Computed values

Cs$_4$OsO$_4$ (C2/m) (metal: Cs) was studied in r²SCAN, where its reduction limit against Cs equals 0.17 V, its capacity for Cs of the first step of reduction equals 273 mAh/g, its oxidation limit against Cs equals 0.71 V and its capacity for Cs of the first step of oxidation equals 34 mAh/g.
Within HSE, KGeON (Pca2$_1$) is found to have a computed band gap of 4.47 eV.
Ti5CuSb3 (P63/mcm) was studied in r2SCAN+rVV10, where its shear modulus equals 80 GPa and its Young's modulus equals 199 GPa.
Zn$_7$In$_{16}$AlO$_{32}$ (P$\bar{4}$3m) was studied in r2SCANh, where its formation energy equals -1.81 eV/atom.
Zr$_{23}$NbN$_{12}$ (Pmm2) was studied in r²SCAN, where its density equals 6.80 g/cm³, its energy above competing phases equals 11 meV/atom, its cohesive energy equals 6.77 eV/atom and its states at Fermi level equals 0.42 per eV per atom.
Within r²SCAN, RbPO$_3$ (rubidium metaphosphate) (P2$_1$/c) is found to have a density of 3.29 g/cm³, an energy above competing phases of -85 meV/atom and a cohesive energy of 4.98 eV/atom.
Experimentally, CuP2 (P21/c) has a volume of 16.14 Å³/atom (diffraction). Within r²SCAN, CuP2 (P21/c) (no spin) is found to have a volume of 16.0 Å³/atom.
Within the study of doping limits (r2SCAN+rVV10, against HSE06's band edges), AgZnInSe$_3$ (Cm) is found to have a n-type doping limit below the conduction-band bottom of 0.04 eV, a p-type doping limit above the valence-band top of 0.09 eV and a lower doping limit of 0.04 eV.